DFT results

We ran r2SCAN on Ge2 N4 Si1 in I-42d (-0.75% equibiaxial strain in (100)) and found that its volume is 11 Å³/atom.
We ran PET-OMat-S+D3(BJ) (machine-learned potential) on Hf1 S1 Se1 in P-3m1 and found that its volume is 23 Å³/atom.
When ordered HgS0.2Se0.8 in R3m is calculated with PET-MAD-S 1.6 (machine-learned potential), the volume is 29 Å³/atom.
We ran GFN1-xTB (tight binding) on Al1 As6 B5 in Amm2 and found that its volume is 17 Å³/atom.
In experiments on NaS (R-3m), the volume is 26.23 Å³/atom (diffraction). We ran PBE on α-NaS in P-62m and found that its volume is 23 Å³/atom.
We ran PET-MAD-S 1.6 (machine-learned potential) on Al3 As7 Ga4 in R3m and found that its volume is 23 Å³/atom.
As measured, unstrained Li2Se (Fm-3m) has a volume of 18.05 Å³/atom (diffraction). When antifluorite Li2Se in Fm-3m (+0.5% biaxial strain in the (110) plane) is calculated with PBEsol, the volume is 18 Å³/atom.
We ran PBEsol on LaMnGa2 in P4/mmm (-1.2% biaxial strain in the (001) plane) and found that its volume is 19 Å³/atom.